Crystal, Symmetry, System, Functional, Average volume per atom [Å³/atom], observed
ScC3O6H3, R3m, -, DFT (r2SCAN), 8.6, -
CdZn3Se4, Pmm2, -, DFT-PBEsol, 23.7, -
NiPd2Zn, Fm-3m, -, optB88-vdW, 13.8, -
PbZnTe2, P-4m2, -, hybrid DFT (HSE06), 37.2, -
NaSe2F2, C2/m, -, DFT-PBEsol, 18.3, -
Hf2Mo, Cmcm, +1% uniaxial deformation along [010], HSE12, 20.1, -
GaAl2As2Bi, Cm, -, SCAN, 25.5, -
Sc2CSb, P63/mmc, -, MACE-MPA-0 (machine-learned potential), 18.3, -
TaNb3Ni4Ga4, P-43m, -, DFT-PBEsol, 15.3, -
KO, P42/mnm, -, MS2, 20.9, KO (Cmce): volume 19.10 Å³/atom (diffraction)
CdHg4Zn3S8, P3m1, -, r2SCAN+D4, 23.1, -
IrAlF6, R-3, -, vdW-DF2, 12.0, -